formula; symmetry; case; method; remark; result; experiment
BeZnSe2; #31; (010) facet, d_slab = 7.6 Å; HSEsol; doubtful: it includes the strain energy of another functional's geometry; surface energy 0.48 J/m2; -
In2GaBAs4; #25; -; HSE12; -; "theoretical widest gap near the Fermi level 0.775 eV; theoretical gap between filled and empty levels 0.775 eV"; -
BaMgH4; #63; Ga_Mg, 1 of 8 replaced; r2SCAN; -; "lattice constant a 4.207 Å; lattice constant b 13.68 Å; lattice constant c 5.656 Å; mean distance from the doped site to its 6 nearest neighbours 1.929 Å; change in volume per atom 0.447 %"; -
LaFeAl11; P-1; neutral Al vacancy (next to 8 Al and 1 Fe), 26-atom cell, from the pure elements; HSE06; doubtful: it includes the strain energy of another functional's geometry; formation energy 0.72 eV; -
MgAu2F8; #12; S_F (site 1 of 3), 1 of 24 replaced; r2SCAN+D4; -; "net spin moment of the cell 1 μB; largest spin moment on one atom 0.605 μB"; -
Ti5TaIn4; #123; -; PBEsol; -; "elastic constant C33 159.0 GPa; elastic constant C44 76.34 GPa; Poisson's ratio (Hill average) 0.318; longitudinal speed of sound in a polycrystal 4.712 km/s; transverse speed of sound in a polycrystal 2.434 km/s; elastic Debye temperature 307.9 K"; -
Ca3Mg4La; #123; -; r2SCAN-L; -; density of states within about 0.4 eV of the Fermi level 0.942 states/eV per atom; -
Fe4Co3NiB4; Amm2; neutral Co vacancy (next to 4 B, 4 Co, 4 Fe and 3 Ni), 36-atom cell, from the pure elements; SevenNet-l3i5 (machine-learned potential); -; formation energy 1.72 eV; -
LaGa2Al2; #139; Ge_Al, with 25% germanium; TM; -; density of states within about 0.4 eV of the Fermi level 0.439 states/eV per atom; -
Co4Pd5PtNi2; #1; -; HSE06; -; theoretical band gap 0.00 eV; -
Be2ZnTe3; #9; Cu_Zn, 1 of 6 replaced; HSE06; -; "theoretical widest gap near the Fermi level 2.582 eV; theoretical gap between filled and empty levels 0.000 eV"; -
zircon-type LuCrO4; -; V_Lu^0, calculated in a cell of 36 atoms; OFR2; -; "density of states within about 0.4 eV of the Fermi level 0.353 states/eV per atom; spin polarisation near the Fermi level 59.09 %; net spin moment of the cell 2.994 μB; largest spin moment on one atom 1.166 μB"; -
SrPdGe3; Fmm2; -; r2SCAN; -; density of states within about 0.4 eV of the Fermi level 0.323 states/eV per atom; -
CoGaSn; #216; Pb_Ga, 1 of 8 replaced; HSE06; -; substitution energy 1.20 eV; -
PtAg3; #221; Al_Pt, 1 of 8 replaced; PBEsol; -; substitution energy -0.83 eV; -
MgZnO2; P-4m2; (100) surface, 14.6 Å film; rigid-ion Morse (force field); -; surface energy 1.28 J/m2; -
potassium cuprate(III); #63; (100) facet, d_slab = 6.7 Å; HSE06; -; theoretical band gap 2.17 eV; -
Ni4CuAl3; #123; (110) facet, d_slab = 4.1 Å; HSE06; -; work function 4.57 eV; -
CsCl-type VRu; -; -; PBEsol; -; volume 13.1 Å³/atom; volume = 13.50 Å³/atom (diffraction)
Ti4CN2; #1; -; PET-OMAD-S (machine-learned potential); -; bulk modulus 213 GPa; -
Ba2CdAsBi; Cmc21; -; HSE06; -; "lattice constant a 4.782 Å; lattice constant b 17.75 Å; lattice constant c 8.553 Å; density 6.137 g/cm³; mean distance to the nearest neighbour 3.037 Å; shortest distance between two atoms 2.801 Å"; -
Sc6TeSe; Amm2; -; SevenNet-l3i5 (machine-learned potential); -; "transverse speed of sound in a polycrystal 2.143 km/s; elastic Debye temperature 252.5 K"; -
GeSi5; #13; (001) facet, H-terminated 12.3 Å slab; r2SCAN; -; ionization energy 5.14 eV; -
Zr5CuSb3; #193; Au_Cu, 1 of 4 replaced; r2SCAN; -; substitution energy -0.51 eV; -
MgY2Rh3; #164; Pd_Rh (next to 4 Mg and 4 Y), 1 of 18 replaced; vdW-DF2; doubtful: it includes the strain energy of another functional's geometry; substitution energy -0.14 eV; -
Ni2Al5; -; (001) film, about 10 Å thick; LDA; -; density of states within about 0.2 eV of the Fermi level 0.393 states/eV per atom; -
TiRh2Al; #139; (100) facet, d_slab = 6.2 Å; mBEEF; -; work function 4.54 eV; -
Sc6O5; #12; -; PBEsol; -; lowest optical phonon at the zone centre (negative if imaginary) 197.8 cm⁻¹; -
MgMoPt6; #123; -; SCAN; -; density of states within about 0.4 eV of the Fermi level 0.655 states/eV per atom; -
face-centered cubic nickel; -; (110) facet, d_slab = 7.3 Å; PBEsol; -; surface energy 2.70 J/m2; Ni (Fm-3m): mean surface energy = 1.82 J/m²
CuBSe2; #33; (010) facet, d_slab = 3.7 Å; N12-SX; -; theoretical smallest direct gap 2.093 eV; -
RbZnInAs2; #12; (100) facet, d_slab = 20.2 Å; optB88-vdW; -; ionization energy 3.96 eV; -